Calculated properties

GGA-PBE predicts that Mg₆As₃Bi (R3̄m) (+1.5% biaxial strain in the (0001) plane, other dimensions held) has a density of states N(E) averaged over approximately EF ± 0.2 eV of 0.210 states/eV per atom.
GGA-PBE predicts that TiN (titanium nitride) has a density of states N(E) averaged over approximately EF ± 0.2 eV of 0.427 states/eV per atom and a ⟨vF⟩ of 7.004 10⁵ m/s.
As measured, unstrained GaAs (F-43m) has a highest zone-centre phonon of 268.2 cm⁻¹ (far-infrared ellipsometry). GGA-PBE predicts that zinc-blende GaAs (F-43m) (+2.25% shear strain between [110] and [001]) (remark: without LO-TO splitting) has a maximum zone-center phonon frequency (no LO-TO splitting) of 255 cm^-1.
PET-OMat-S (machine-learned potential) gives the La-Y-Au-Bi compound LaYAu₂Bi₄ (P4mm) a volume per atom of 28 Å³/atom.